DFT results

GeBi2Te4 (R-3m, no. 166), 2D sheet, thickness 1 layer by rev-vdW-DF2 => ionization potential (IP) 5.37 eV
SrAuSi3 (I4mm), under +0.75% of biaxial strain in the (001) plane (on the ordered crystal's own axes) by GGA-PBEsol => electronic density of states near the Fermi level (within about 0.4 eV) 0.259 states/eV per atom
lanthanum yttrium lutetium oxide (LaY2LuO6) (Pm, no. 6), hafnium-on-yttrium substitution (HfY) (7-fold site), 1 of 6 replaced by GGA-PBEsol => theoretical widest gap in the density of states around E_F 3.260 eV, theoretical occupied-unoccupied gap 0.194 eV
yttrium indium aluminum nitride (Y3In2Al3N8) (Cm, no. 8) by PET-OMAD-S (machine-learned potential) => E_f -0.99 eV per atom
KO3Br, (11-20)-oriented film, ~12 Å thick, outermost O replaced by S by PBE0@PBE => theoretical band gap 5.15 eV
Ag3Pb (Fm-3m) by rSCAN => electronic density of states near the Fermi level (within about 0.4 eV) 0.230 states/eV per atom
NbWSSe3 (P3m1), P substituting for S, 1 in 4 by PBE+D3(BJ) => length of lattice vector a 3.323 Å, c 12.38 Å, average distance from the impurity site to the 3 nearest atoms 2.430 Å, relative variation of the volume per atom -0.480 %
lithium tantalum oxide (Li3TaO4) (Pmn2_1, no. 31) by GGA-PBEsol => length of lattice vector a 6.528 Å, cell parameter along the b axis 5.626 Å, c 4.854 Å
cadmoselite (CdSe), (11-20) surface, 8.6-Å-thick slab by BLYP+D3(BJ) => surface energy γ 0.53 J m-2
cadmium chloride (CdCl2) (R-3m, no. 166), 2D sheet, layer count 4 by HSE => theoretical band gap 4.82 eV [observed: bulk CdCl2 (R-3m): band gap 6.4 eV (single crystal, near-normal-incidence reflectance)]
matlockite-type BaFCl, neutral fluorine vacancy (VF), supercell of 24 atoms by GGA-PBEsol => avg. 1NN radial relaxation around the defect (+ outward, − inward) 0.031 Å, maximum host-atom displacement Δr_max 0.031 Å
ZrPt3SeS7, 2D sheet by GGA-PBEsol (remark: doubtful) => conduction band minimum below the vacuum level 5.30 eV
Hg4Zn6Te5SSe4 (Pm, no. 6) by r²SCAN (remark: doubtful: it includes the strain energy of another functional's geometry) => mixing enthalpy with respect to R3m Hg2Zn3S3Se2 and R3m Hg2Zn3Te3Se2 7.063 meV per atom
Mg2GaAl3O8 (C2/m) by HSE06@PBE => theoretical widest gap in the density of states around E_F 5.539 eV, theoretical occupied-unoccupied gap 5.539 eV
tin silicide (SnSi3) (R3m, no. 160) by GGA-PBEsol (remark: doubtful: the gap is so narrow that the bands may be crossed or inverted) => theoretical band gap 0.11 eV
AuZnGa intermetallic (P31m, no. 157), copper-on-gold substitution (CuAu) (next to 6 Ga and 3 Zn), 1 of 9 replaced by PET-OMat-S (machine-learned potential) => substitution energy 0.26 eV
tungsten tantalum oxide (WTaO4) (P-42_1m, no. 113) by revPBE => electronic density of states near the Fermi level (within about 0.4 eV) 0.360 states/eV per atom
Al2NP (P3m1, no. 156), neutral nitrogen vacancy (VN), supercell of 36 atoms by GGA-PBE => avg. 1NN radial relaxation around the defect (+ outward, − inward) 0.066 Å, maximum host-atom displacement Δr_max 0.457 Å
La3Al11 intermetallic (C2/m, no. 12), zinc-on-aluminum substitution (ZnAl) (12-fold site), 1 of 22 replaced by LDA => electronic density of states near the Fermi level (within about 0.4 eV) 0.324 states/eV per atom
Ti3Nb3Al2C4 (P3m1) by PW91 => electronic density of states near the Fermi level (within about 0.4 eV) 0.353 states/eV per atom
FeMoAs2 (Pmn21), (100) surface, 8.4 Å film by PET-OMat-S (machine-learned potential) => surface energy γ 1.35 J m-2
hafnium titanium nitride (HfTi4N5) (C2/m, no. 12), carbon-on-nitrogen substitution (CN) (next to 2 Hf and 4 Ti), 1 of 15 replaced by GGA-PBE => substitution energy 1.52 eV
C49 HfSi2, (001) surface, 5.5-Å-thick slab by r²SCAN => E_vac − E_F 4.36 eV [observed: HfSi2 (Cmcm): work function 4.51 eV (298 K)]
HfZrCN (P3m1, no. 156), molybdenum-on-hafnium substitution (MoHf), 1 of 9 replaced by GGA-PBEsol => electronic density of states near the Fermi level (within about 0.4 eV) 0.314 states/eV per atom